First-principles data

crystal	symmetry	system	theory	remark	result	experiment
NbRu₂Zn	No. 225	at the lattice parameters of WRu₂Zn	r2SCAN	-	calculated band gap 0.00 eV	-
Pt₂AgNiSi₄	No. 6	-	MACE-MPA-0 (machine-learned potential)	-	shear modulus (Hill average) 43.91 GPa; Young's modulus (Hill average) 119.5 GPa; Poisson's ratio (Hill average) 0.361; longitudinal speed of sound in a polycrystal 4.639 km/s; transverse speed of sound in a polycrystal 2.165 km/s; elastic Debye temperature 295.4 K	-
GaTaO4	P-421m	-	RS-DDH+SOC	-	calculated band gap 4.51 eV	GaTaO4 (P2/c): band gap = 4.61 eV (powder, diffuse reflectance)
HfTiV₂Si₄	No. 47	-	r2SCAN	-	formation energy -0.36 eV/atom	-
K₃AsP₂	No. 15	-	HSE06	-	calculated band gap 1.18 eV	-
CaPdGe	No. 14	-	r2SCAN	-	density of states within about 0.4 eV of the Fermi level 0.371 states/eV per atom; shear modulus (Hill average) 27.74 GPa; Young's modulus (Hill average) 72.70 GPa; Poisson's ratio (Hill average) 0.310; longitudinal speed of sound in a polycrystal 4.136 km/s; transverse speed of sound in a polycrystal 2.170 km/s	-
Ni₃InSn₃	No. 8	-	optPBE-vdW	-	density of states within about 0.2 eV of the Fermi level 0.483 states/eV per atom	-
SrPdCoAl₅	No. 44	-	HLE17	-	density of states within about 0.2 eV of the Fermi level 0.466 states/eV per atom	-
Rb₂Sn₂PBi	No. 156	-	r2SCAN	-	formation energy -0.34 eV/atom	-
Rb₂Al₂Se₃S	No. 1	-	HSE06	-	calculated band gap 3.76 eV	-
perovskite FeTiO₃	-	-	PBEsol+U	not the ground state	largest spin moment on one atom 3.670 μB	FeTiO3 (ilmenite, R-3): ordered moment = 4 μB (for Fe)
theta-TaN	P-6m2	-	optB88-vdW	-	density of states within about 0.2 eV of the Fermi level 0.033 states/eV per atom	-
CoNi₂Si₄	No. 166	-	MACE-MPA-0 (machine-learned potential)	-	elastic constant C44 75.84 GPa; Poisson's ratio (Hill average) 0.406; longitudinal speed of sound in a polycrystal 5.987 km/s; transverse speed of sound in a polycrystal 2.381 km/s; elastic Debye temperature 341.4 K	-
TaMo2Se6	Cm	-2.4% biaxial strain in the (001) plane	r2SCAN+D3(BJ)	-	longest distance from Se to its first shell of neighbours 2.562 Å; strain normal to the (001) plane 1.327 %	-
Ca₃YNP₂	No. 71	+1.5% uniaxial deformation along [001], cell otherwise fixed	PBEsol	-	calculated smallest direct gap 0.745 eV	-
Sn₄H₈N₂S₂	No. 15	-	LDA	-	hole mass (harmonic mean over directions) 2.789 m_e	-
PbSn2CdS4	P2/m	-	r2SCAN	-	volume 24.1 Å³/atom	-
BaSrNiVO₆	No. 216	-	optB88-vdW	-	density of states within about 0.2 eV of the Fermi level 0.170 states/eV per atom; spin polarisation near the Fermi level 71.54 %; largest spin moment on one atom 0.774 μB	-
Mn₆NiBi₂	No. 189	ε_biax = -3% in the (101̄0) plane, all other strains zero	r2SCAN	-	density of states within about 0.2 eV of the Fermi level 0.278 states/eV per atom; largest spin moment on one atom 4.052 μB; energy relative to the unstrained cell 14.28 meV/atom; mean in-plane stress, positive in tension -4.349 GPa	-
Mg₂SnZnO₄	No. 10	pressurized to 8 GPa	HSE06	-	calculated band gap 0.94 eV	-
alpha-Ti	-	-	spline MEAM (force field)	-	volume 17.4 Å³/atom	volume = 17.66 Å³/atom (diffraction)
C6FI2N3O6	C2	-	HSE06+D3	-	lattice constant a 11.09 Å; lattice constant b 8.758 Å; lattice constant c 6.371 Å; density 2.607 g/cm³; mean distance to the nearest neighbour 1.372 Å; β of the conventional cell 95.98 °	-
LaPtAuZn2	P4/nmm	-	r2SCAN	-	volume 20.0 Å³/atom	-
chalcopyrite CuGaS₂	-	ε_[110] = -3%, uniaxial	PBEsol	-	calculated band gap 0.76 eV	unstrained CuGaS2 (chalcopyrite, I-42d): band gap = 2.4 eV